According to r2SCAN, Fe1 Ga1 Nb1 Ru1 [F-43m, cubic] (remark: without LO-TO splitting) has a highest Γ-point phonon frequency of 256 cm^-1.

According to r2SCAN, Cu1 F5 Y1 [C2/c, monoclinic] (remark: without LO-TO splitting) has a highest Γ-point phonon frequency of 584 cm^-1.

At the r2SCAN+U level, Ba1 C4 Ce2 F1 Na1 O12 [P63/mmc, hexagonal] (remark: without LO-TO splitting) shows a highest Γ-point phonon frequency of 1491 cm^-1.

At the r2SCAN+U level, Hf1 Mn1 O12 S3 [R3c, rhombohedral] (remark: without LO-TO splitting) shows a highest Γ-point phonon frequency of 1347 cm^-1.

At the r2SCAN+rVV10 level, Ba3TeS2 [P-3m1] (remark: without LO-TO splitting) shows a highest Γ-point phonon frequency of 225 cm^-1.

According to r2SCAN, Ba2Sr(PO4)2 [R-3m] (remark: without LO-TO splitting) has a highest Γ-point phonon frequency of 1069 cm^-1.

According to r2SCAN+rVV10, Ge1 P2 Sr2 [P21/c, monoclinic] (remark: without LO-TO splitting) has a highest Γ-point phonon frequency of 381 cm^-1.

At the r2SCAN level, C1 Cd1 F1 O3 Rb1 [P-6c2, hexagonal] (remark: without LO-TO splitting) shows a highest Γ-point phonon frequency of 1437 cm^-1. Experimentally, C1 Cd1 F1 O3 Rb1 (P-6m2) has a highest zone-centre phonon of 1442 cm⁻¹ (powder, FTIR absorption in KBr).

According to r2SCAN, Ag1 P1 Pt5 [P4/mmm, tetragonal] (remark: has imaginary modes; without LO-TO splitting) has a highest Γ-point phonon frequency of 325 cm^-1.

According to r2SCAN+rVV10, NbOI2 [C2] (remark: without LO-TO splitting) has a highest Γ-point phonon frequency of 463 cm^-1. As measured, it has a highest zone-centre phonon of 612 cm⁻¹ (Raman).

At the r2SCAN+U level, As1 Ca2 Cr1 O6 [P21/m, monoclinic] (remark: without LO-TO splitting) shows a highest Γ-point phonon frequency of 780 cm^-1.

According to r2SCAN, Cr1 Fe2 Si1 [Fm-3m, cubic] (remark: without LO-TO splitting) has a highest Γ-point phonon frequency of 352 cm^-1.